| formula | space group | case | functional | remark | result | expt. |
|---|---|---|---|---|---|---|
| hexagonal YFe5 | P6/mmm | - | DFT-PBEsol | - | density of states within about 0.2 eV of the Fermi energy 0.894 states/eV per atom; degree of spin polarisation around EF 8.74 %; highest spin magnetic moment among all atomic sites 1.979 Bohr magnetons | - |
| rhombohedral Ba4HfO6 | R-3c | ε_[0001] = +1%, uniaxial | DFT-PBEsol | - | average transverse strain -0.248 % | - |
| monoclinic Al3V3N8 | Pm | ε_biax = +1.5% in the (100) plane | SevenNet-l3i5 (machine-learned potential) | - | mean atomic volume 12.2 Å^3/atom | - |
| Li2AgIn | F-43m | - | vdW-DF-C09 | without LO-TO splitting | maximum zone-center phonon frequency (no LO-TO splitting) 372 1/cm | - |
| MgCoO2 | Pmmm | - | PET-OMat-S (machine-learned potential) | - | mean atomic volume 9.8 Å^3/atom | - |
| wurtzite aluminum nitride | - | +2.4% shear, axes [0001] and [1-100] | r2SCAN+D3(BJ)-ATM | - | static dielectric constant κ 8.1 | unstrained AlN (wurtzite, P63mc): static permittivity = 8.5 (300 K) |
| orthorhombic SrCrFeO4 | Cmc21 | - | PBE+U | - | net magnetization 0.00 μB/atom | - |
| orthorhombic Ti2HfCN2 | Immm | - | vdW-DF-C09 | - | density of states within about 0.2 eV of the Fermi energy 0.331 states/eV per atom | - |
| Na4ZnPAs | R3m | - | MACE-MPA-0 (machine-learned potential) | without LO-TO splitting | maximum zone-center phonon frequency (no LO-TO splitting) 380 1/cm | - |
| GeSb2Se2Te2 | - | sheet, -0.75% equibiaxial in-plane strain | HSE06@PBE | - | theoretical band gap 0.89 eV | - |
| Sr3Nb2O8 | R-3m | - | PBE0 | - | theoretical minimum direct band gap 6.641 eV | - |
| chromium(III) chloride | - | sheet | DFT-PBE | - | electron affinity χ 4.92 eV | - |
| rhombohedral TiBiRu2O6 | R3 | - | PET-OMat-S (machine-learned potential) | - | mean atomic volume 12.0 Å^3/atom | - |
| monoclinic AgSbO2 | C2/m | - | AM05 | - | harmonic mean of the directional hole effective masses 1.365 mₑ | - |
| orthorhombic TiVGe4 | F222 | - | SCAN | - | density of states within about 0.2 eV of the Fermi energy 0.441 states/eV per atom | - |
| tetragonal scandium niobate | P-4m2 | - | DFT (LDA) | - | theoretical band gap 1.67 eV | ScNbO4 (monoclinic wolframite-type, P2/c): band gap = 4.8 eV (powder, UV-vis diffuse reflectance) |